{"formula": "triclinic Sn6H16O4P2", "sg": "P-1", "case": "(100)-plane biaxial strain: -0.75%", "xc": "TM", "calculated band gap [eV]": 2.81}
{"formula": "monoclinic SnIrSe4", "sg": "P2/m", "xc": "rev-vdW-DF2", "bulk modulus [GPa]": 54}
{"formula": "monoclinic C12H12S4", "sg": "P2_1/c", "case": "0.5 GPa", "xc": "PET-MAD-S 1.6+D3(BJ) (machine-learned potential)", "remark": "without LO-TO splitting", "highest zone-center phonon frequency [cm⁻¹]": 3107}
{"formula": "tetragonal PbAlAg2La", "sg": "I4mm", "case": "I4mm site ordering, fraction of unlike pairs = 50%", "xc": "DFT-r2SCAN", "density [g/cm³]": 8.220, "mean distance to the nearest neighbour [Å]": 2.796, "lattice constant a [Å]": 6.527, "lattice constant c [Å]": 22.33}
{"formula": "C2N4O4S3", "sg": "C2/c", "case": "-3% biaxial strain in the (001) plane", "xc": "r2SCAN+rVV10", "volume [Å³ per atom]": 14.0, "experiment": "unstrained C2N4O4S3 (C2/c): volume = 15.61 Å³/atom (293 K, diffraction)"}
{"formula": "tetragonal Au4RuSc5", "sg": "P4/mmm", "xc": "LAK", "density of states within about 0.2 eV of the Fermi level [states/eV per atom]": 0.615}
{"formula": "orthorhombic IrUSi", "sg": "Pnma", "case": "(001)-plane biaxial strain: +0.5%", "xc": "DFT-r2SCAN", "net magnetic moment [μB per atom]": 0.60}
{"formula": "tetragonal Cu2CaGeSe4", "sg": "I-4", "xc": "DFT-HSE06", "density [g/cm³]": 4.638, "mean distance to the nearest neighbour [Å]": 2.463, "lattice constant a [Å]": 5.764, "lattice constant c [Å]": 11.97, "mean distance from the Ca site to its 4 nearest neighbours [Å]": 2.803}
{"formula": "hexagonal Au2Lu", "sg": "P6/mmm", "case": "uniaxial strain ε = +3.6% along [0001]", "xc": "DFT-HSE06", "calculated band gap [eV]": 0.00}
{"formula": "orthorhombic Ir4RuCr4", "sg": "Imm2", "xc": "LDA (VWN)", "remark": "doubtful: the average over energy may be far from the value at the Fermi level itself, and can even change the other way", "density of states within about 0.2 eV of the Fermi level [states/eV per atom]": 1.192}
{"formula": "trigonal LuBaO6I", "sg": "P312", "xc": "PBEsol+D3(BJ)", "remark": "doubtful", "hole mass (harmonic mean over directions) [m_e]": 4.961}
{"formula": "rhombohedral Hg2Cd5Se7", "sg": "R3m", "xc": "DFT-HSE06", "calculated band gap [eV]": 0.80}